Simulation summary

When half-Heusler ScAuSn [#216] is calculated with GGA-PBEsol, the longitudinal sound speed in the polycrystalline material is 4.303 km s⁻¹, the isotropic aggregate VS is 2.333 km s⁻¹ and the θD from the mean sound velocity is 276.4 K.
We ran PET-OMat-S (machine-learned potential) on spinel cadmium aluminate and found that its longitudinal sound speed in the polycrystalline material is 7.410 km s⁻¹, its isotropic aggregate VS is 3.796 km s⁻¹ and its θD from the mean sound velocity is 571.3 K.
We ran GGA-PBEsol on zinc-blende HgSe [F-43m] (at 8 GPa) and found that its longitudinal sound speed in the polycrystalline material is 3.314 km s⁻¹, its isotropic aggregate VS is 0.896 km s⁻¹ and its θD from the mean sound velocity is 103.0 K. Measurements on HgSe (F-43m) at ambient pressure find a Debye temperature of 151 K (from elastic constants, 10 MHz pulse-echo elastic constants).
When cubic lead fluoride [#225] (pressure: 5 GPa) is calculated with PET-OMAD-S (machine-learned potential), the longitudinal sound speed in the polycrystalline material is 3.789 km s⁻¹, the isotropic aggregate VS is 1.529 km s⁻¹ and the θD from the mean sound velocity is 204.1 K. In experiments on PbF2 (fluorite, Fm-3m) at ambient pressure, the longitudinal speed of sound is 3.431 km/s (300 K, Hill average of single-crystal elastic constants, ultrasonic pulse) and the transverse speed of sound is 1.72 km/s (polycrystal). In experiments on PbF2 (β, Fm-3m) at ambient pressure, the Debye temperature is 218 K.
When rhombohedral ordered MgSi0.5Ge0.5O3 [#146] is calculated with GGA-PBEsol, the longitudinal sound speed in the polycrystalline material is 8.784 km s⁻¹, the isotropic aggregate VS is 5.048 km s⁻¹ and the θD from the mean sound velocity is 793.8 K.
We ran rigid-ion Morse (force field) on tetragonal titanium orthosilicate [#119] and found that its longitudinal sound speed in the polycrystalline material is 8.932 km s⁻¹, its isotropic aggregate VS is 4.218 km s⁻¹ and its θD from the mean sound velocity is 520.4 K.
We ran GGA-PBEsol on cubic cadmium oxide [#225] (pressure: 2 GPa) and found that its longitudinal sound speed in the polycrystalline material is 5.201 km s⁻¹, its isotropic aggregate VS is 2.482 km s⁻¹ and its θD from the mean sound velocity is 354.6 K. In the lab, CdO (NaCl structure, Fm-3m) at ambient pressure shows a Debye temperature of 255 K (diffraction, divalent-ion scattering factors, X-ray Debye-Waller factors).
We ran GGA-PBEsol on bcc niobium and found that its longitudinal sound speed in the polycrystalline material is 5.056 km s⁻¹, its isotropic aggregate VS is 1.891 km s⁻¹ and its θD from the mean sound velocity is 246.2 K. Measurements on it find a longitudinal speed of sound of 4.92 km/s (polycrystal, 293 K), a transverse speed of sound of 2.1 km/s (polycrystal, 293 K) and a Debye temperature of 276 K (bcc).
We ran PET-OMAD-S (machine-learned potential) on rock-salt MgSe [Fm-3m] and found that its longitudinal sound speed in the polycrystalline material is 5.307 km s⁻¹, its isotropic aggregate VS is 3.157 km s⁻¹ and its θD from the mean sound velocity is 382.1 K.
When cubic Ca-Au-Bi compound CaAuBi [#216] is calculated with PET-OMAD-S (machine-learned potential), the longitudinal sound speed in the polycrystalline material is 3.156 km s⁻¹, the isotropic aggregate VS is 1.749 km s⁻¹ and the θD from the mean sound velocity is 194.2 K.
We ran GGA-PBEsol on half-Heusler LuNiSb [F-43m] and found that its longitudinal sound speed in the polycrystalline material is 4.451 km s⁻¹, its isotropic aggregate VS is 2.605 km s⁻¹ and its θD from the mean sound velocity is 318.4 K. As measured, it has a longitudinal speed of sound of 4.5 km/s (polycrystal, 295 K, ultrasonic pulse measurement) and a transverse speed of sound of 2.585 km/s (polycrystal, 295 K, ultrasonic pulse measurement).
When tetragonal ordered AlP0.5Sb0.5 [#115] (uniaxial strain ∥ [100]: +1%) is calculated with GGA-PBEsol, the longitudinal sound speed in the polycrystalline material is 5.711 km s⁻¹, the isotropic aggregate VS is 3.207 km s⁻¹ and the θD from the mean sound velocity is 365.6 K.
We ran GGA-PBEsol on half-Heusler LiCdN [#216] and found that its longitudinal sound speed in the polycrystalline material is 4.846 km s⁻¹, its isotropic aggregate VS is 2.271 km s⁻¹ and its θD from the mean sound velocity is 328.1 K.
We ran PET-OMAD-S (machine-learned potential) on cubic Lu-Ru compound LuRu [#221] and found that its longitudinal sound speed in the polycrystalline material is 3.956 km s⁻¹, its isotropic aggregate VS is 2.024 km s⁻¹ and its θD from the mean sound velocity is 258.8 K.
We ran PET-OMAD-S (machine-learned potential) on rock-salt sodium chloride [#225] (pressure: 2 GPa) and found that its longitudinal sound speed in the polycrystalline material is 5.039 km s⁻¹, its isotropic aggregate VS is 2.786 km s⁻¹ and its θD from the mean sound velocity is 337.0 K. Experimentally, NaCl (Fm-3m) at ambient pressure has a Debye temperature of 321 K (from elastic constants at 4.2 K). Experimentally, NaCl (halite, Fm-3m) at ambient pressure has a longitudinal speed of sound of 4.6 km/s and a transverse speed of sound of 2.58 km/s.
We ran DFT-LDA on cubic ordered In0.25Ga0.75Sb [#215] and found that its longitudinal sound speed in the polycrystalline material is 3.990 km s⁻¹, its isotropic aggregate VS is 2.231 km s⁻¹ and its θD from the mean sound velocity is 240.8 K.
When cubic Ti-W-Cu-Ni compound TiWCuNi [#216] is calculated with EAM (force field) (remark: doubtful: the cell is unstable against strain in DFT), the longitudinal sound speed in the polycrystalline material is 5.066 km s⁻¹, the isotropic aggregate VS is 2.539 km s⁻¹ and the θD from the mean sound velocity is 351.2 K.
We ran PET-OMat-S (machine-learned potential) on B32 NaIn and found that its longitudinal sound speed in the polycrystalline material is 2.792 km s⁻¹, its isotropic aggregate VS is 1.462 km s⁻¹ and its θD from the mean sound velocity is 163.8 K.
When tetragonal Hf2CN [#123] is calculated with GGA-PBEsol, the longitudinal sound speed in the polycrystalline material is 6.393 km s⁻¹, the isotropic aggregate VS is 3.926 km s⁻¹ and the θD from the mean sound velocity is 566.6 K.
We ran GGA-PBEsol on rhombohedral zirconium scandium boride Zr2ScB6 [#166] and found that its longitudinal sound speed in the polycrystalline material is 10.06 km s⁻¹, its isotropic aggregate VS is 6.581 km s⁻¹ and its θD from the mean sound velocity is 996.4 K.
When tetragonal ordered In0.5Al0.5P [#115] (uniaxial strain ∥ [110]: -0.8%) is calculated with GGA-PBEsol, the longitudinal sound speed in the polycrystalline material is 5.859 km s⁻¹, the isotropic aggregate VS is 3.199 km s⁻¹ and the θD from the mean sound velocity is 375.1 K.
When cubic AlB3N4 [#215] (applied [110]–[001] shear of +3.38%) is calculated with GGA-PBEsol, the longitudinal sound speed in the polycrystalline material is 13.61 km s⁻¹, the isotropic aggregate VS is 8.397 km s⁻¹ and the θD from the mean sound velocity is 1445 K.
We ran GGA-PBEsol on monoclinic Ca6AsP2I3 [#12] and found that its longitudinal sound speed in the polycrystalline material is 4.260 km s⁻¹, its isotropic aggregate VS is 2.488 km s⁻¹ and its θD from the mean sound velocity is 267.3 K.
When antiperovskite La3InN [Pm-3m] is calculated with MACE-MPA-0 (machine-learned potential), the longitudinal sound speed in the polycrystalline material is 3.975 km s⁻¹, the isotropic aggregate VS is 2.202 km s⁻¹ and the θD from the mean sound velocity is 244.1 K.